Simulation summary

Cd4Zn2S3Te3 [Cm, no. 8], +1% (001) biaxial strain by PET-OMat-S (machine-learned potential) → volume 29 A^3/atom
UFe3B2 [P6/mmm, no. 191], +1.5% (0001) biaxial strain by r2SCAN → volume 11 A^3/atom [observed: unstrained UFe3B2 (P6/mmm): volume 11.04 Å³/atom (diffraction)]
Pd5NiGe4 [Pm], +1.5% uniaxial strain along [100] by r2SCAN → volume 16 A^3/atom
Pb2WTiO6 [C2/m, no. 12] by PET-OMat-S (machine-learned potential) → volume 13 A^3/atom
C5H11NO5 [Cc, no. 9], external pressure of 2 GPa by rVV10 → volume 8 A^3/atom [observed: C5H11NO5 (Cc) at ambient pressure: volume 8.36 Å³/atom (122 K, diffraction)]
tetradymite-type Bi2Te2Se [R-3m, no. 166], -0.75% [1-100] uniaxial strain by rVV10 → volume 34 A^3/atom
Ba8Cu3Pd3Zn2 [P1] by r2SCAN → volume 33 A^3/atom
Ca3In2O6 [I4/mmm, no. 139] by HSE06 → volume 15 A^3/atom
Sn3Ge3SeS3Te2 [P1, no. 1] by PET-OMAD-S (machine-learned potential) → volume 25 A^3/atom
Cu4P3S4 [P-1, no. 2], -1.6% (001) biaxial strain by PBEsol → volume 17 A^3/atom
CrCo2 [Cmcm, no. 63], -2% (001) biaxial strain by MEAM (force field) → volume 11 A^3/atom
C2H6Cl2SO [P21, no. 4] by HSE06+D3 → volume 13 A^3/atom
AuTaS3 [Cmcm, no. 63], external pressure of 4 GPa by SevenNet-l3i5 (machine-learned potential) → volume 18 A^3/atom
BaSrRhH5 [Imm2, no. 44], +2.4% [100] uniaxial strain by PBEsol → volume 15 A^3/atom
Be3Hg2Zn3S8 [P3m1] by HSE06 → volume 19 A^3/atom
C8H7Cl4N2O2 [P21/m, no. 11] by LDA → volume 11 A^3/atom [observed: volume 11.99 Å³/atom (100 K, diffraction)]
GeSi2O6 [C222] by PET-OMAD-S (machine-learned potential) → volume 15 A^3/atom
Ca2ScAgS4 [P2/m, no. 10], +1.2% [100] uniaxial strain by r2SCAN → volume 21 A^3/atom
MnFe6Al5 [Cmmm, no. 65], -1% (001) biaxial strain by MACE-MPA-0 (machine-learned potential) → volume 12 A^3/atom
AlSBr [P3m1] by r²SCAN+D3(BJ) → volume 25 A^3/atom
LuInSc2Tl4Se8 [C2/m, no. 12] by r2SCAN → volume 27 A^3/atom
Mo, -2.4% [001] uniaxial strain by r²SCAN+rVV10 → volume 15 A^3/atom [observed: unstrained Mo (Im-3m): volume 15.58 Å³/atom (diffraction)]
WZ GaAs by PBEsol → volume 23 A^3/atom [observed: GaAs (F-43m): volume 22.59 Å³/atom (diffraction)]
InSH [Pm], -2% uniaxial strain along [001] by HSE06+D3 → volume 22 A^3/atom